Formula  Space group  Theory  Remark  Highest zone-center phonon frequency [cm-1]  measured
CdI2-type SiS2  -  HSE06+D3  without LO-TO splitting  595  SiS2 (bulk chain structure of edge-sharing tetrahedra, Ibam): highest zone-centre phonon 630 cm⁻¹ (Raman)
TiNbMoP3  R3  DFT (PBEsol)  without LO-TO splitting  400  -